Mo2SSe3 in P3m1, trigonal
functional: PBE+D3(BJ)
mean atomic volume: 19.1 Å3/atom

Li8PbO6 in R-3
functional: SevenNet-l3i5+D3(BJ) (machine-learned potential)
mean atomic volume: 9.1 Å3/atom
measured: volume 9.24 Å³/atom (diffraction)

CuCrNI in R3m
functional: LDA
remark: not the ground state
mean atomic volume: 16.7 Å3/atom

KNa5S6 in Amm2, orthorhombic
functional: LDA
mean atomic volume: 22.0 Å3/atom

PbSi4Ge5 in I-4m2, tetragonal, under biaxial strain of +1% in the (001) plane
functional: r2SCAN
mean atomic volume: 23.4 Å3/atom

Cu3Au-type TiZn3
functional: LDA
mean atomic volume: 13.5 Å3/atom
measured: volume 15.20 Å³/atom (diffraction)

hcp Cs
functional: r2SCAN
mean atomic volume: 123.8 Å3/atom
measured: Cs (Im-3m): volume 110.45 Å³/atom (5 K, diffraction)

YAlO3 in C2/m, monoclinic
functional: MACE-MPA-0+D3(BJ) (machine-learned potential)
mean atomic volume: 11.2 Å3/atom
measured: YAlO3 (P63/mmc): volume 12.34 Å³/atom (diffraction)

SnGe2Si5 in P3m1, trigonal, under biaxial strain of +1.6% in the (0001) plane
functional: r2SCAN
mean atomic volume: 22.9 Å3/atom

MnFeCo2Ni4 in Pmm2, orthorhombic, uniaxially strained by -1% along [100]
functional: MEAM (force field)
mean atomic volume: 11.2 Å3/atom

PbFe2SnO6 in R3, rhombohedral, uniaxially strained by -2.4% along [0001]
functional: PBEsol
mean atomic volume: 11.7 Å3/atom

B2 RhAl
functional: PBE
mean atomic volume: 13.6 Å3/atom